Simulation summary

PET-MAD-S 1.6 (machine-learned potential) gives In3Al2P4Sb (R3m) a bulk modulus of 64 GPa.
PET-MAD-S 1.6 (machine-learned potential) predicts that K3Bi3Te2SSe3 (Cm) has a bulk modulus of 30 GPa.
PBEsol gives MoP2 (C2/m) a bulk modulus of 196 GPa. As measured, MoP2 (Cmc21) has a bulk modulus of 238 GPa (equation-of-state fit to compression data).
PET-MAD-S 1.6+D3(BJ) (machine-learned potential) gives PoTeSe4 (C2) a bulk modulus of 20 GPa.
PET-OMat-S (machine-learned potential) predicts that SrLa2 (I4/mmm) has a bulk modulus of 19 GPa.
PBEsol gives Lu4SnN2S (P-6m2) a bulk modulus of 124 GPa.
MACE-MPA-0 (machine-learned potential) gives Nb3Co2In3 (P-62m) a bulk modulus of 141 GPa.
PBEsol gives In2B2AsSb3 (P-4m2) a bulk modulus of 68 GPa.
PET-OMAD-S (machine-learned potential) predicts that Sc2PdAg (P4/mmm) has a bulk modulus of 97 GPa.
PET-OMat-S (machine-learned potential) gives AgCuTlInS4 (I-4) a bulk modulus of 54 GPa.
PBEsol predicts that LiPbSeI (R3m) has a bulk modulus of 30 GPa.
N12 gives LuCuO2 (R-3m) a bulk modulus of 133 GPa.
HSE06 predicts that Ta3Nb5Pt2 (Amm2) has a bulk modulus of 206 GPa.
PET-OMat-S (machine-learned potential) predicts that Ni4Ag (R-3m) has a bulk modulus of 169 GPa.
PBEsol predicts that MgPO3 (R-3) has a bulk modulus of 187 GPa.
MACE-MPA-0 (machine-learned potential) gives BaCaIn2Al2Te8 (P422) a bulk modulus of 20 GPa.
PBEsol predicts that Ag2GeCdCl6 (R3) has a bulk modulus of 49 GPa.
LDA gives GeSb4Se7 (P-3m1) a bulk modulus of 51 GPa.
PET-OMAD-S (machine-learned potential) predicts that Sc2AlN3 (C2/m) has a bulk modulus of 211 GPa.
PBEsol predicts that TiRu2Pt2Al3 (P4mm) has a bulk modulus of 215 GPa.
PET-OMAD-S (machine-learned potential) predicts that TaNbAs2 (Imm2) has a bulk modulus of 166 GPa.
PET-OMat-S (machine-learned potential) gives Cs2Li2Cd2TeSe3 (C2) a bulk modulus of 19 GPa.
PBEsol gives KNa3H2O2Cl2 (Pm) a bulk modulus of 23 GPa.
vdW-DF-C09 gives RbLiHgF6 (P312) a bulk modulus of 29 GPa.